Calculated properties

We ran r²SCAN on orthorhombic Ce3NiGe2 (Pnma) and found that its volume is 24.5 Å³ per atom.
When K3ErV2O8 (P-3m1) is calculated with r²SCAN, the volume is 16.1 Å³ per atom. Experiment gives K3ErV2O8 (P-3m1) a volume of 16.26 Å³/atom (293 K, diffraction).
When triclinic Bi6HgO4(AsO4)4 (P-1) is calculated with r²SCAN, the volume is 14.5 Å³ per atom.
We ran r²SCAN on rhombohedral Ba3TeO6 (R-3) and found that its volume is 18.7 Å³ per atom.
We ran r²SCAN on tetragonal Zr3Ru2 (P4/mmm) and found that its volume is 18.4 Å³ per atom.
When monoclinic Fr2PuSe3 (C2/m) is calculated with r²SCAN+rVV10, the volume is 37.4 Å³ per atom.
When rhombohedral SrRhInSn (R3m) is calculated with r²SCAN, the volume is 26.4 Å³ per atom.
When triclinic Ho3NbO7 (P-1) is calculated with r²SCAN, the volume is 13.0 Å³ per atom.
When ErFe4Ge2 (Pnnm) is calculated with r²SCAN, the volume is 14.8 Å³ per atom.
When triclinic C26H28CoN4O12 (P-1) is calculated with r²SCAN+rVV10, the volume is 9.5 Å³ per atom.
We ran r²SCAN on monoclinic Bi5In2O12 (C2/m) and found that its volume is 14.5 Å³ per atom.
We ran r²SCAN on rhombohedral BaAgAu2 (R-3m) and found that its volume is 26.5 Å³ per atom.
When Rb2CuCl4·2H2O (P42/mnm) is calculated with r²SCAN, the volume is 17.9 Å³ per atom. As measured, it has a volume of 17.81 Å³/atom (diffraction).
When monoclinic C6H10Cl2Cu2N2O2 (C2/c) is calculated with r²SCAN+rVV10, the volume is 11.3 Å³ per atom. Experiment gives C6H10Cl2Cu2N2O2 (C2/c) a volume of 11.85 Å³/atom (100 K, diffraction).
When Hf5Co2In4 (Pbam) is calculated with r²SCAN, the volume is 19.2 Å³ per atom.
We ran r²SCAN+rVV10 on rhombohedral SrAg8Te6 (R-3) and found that its volume is 26.6 Å³ per atom.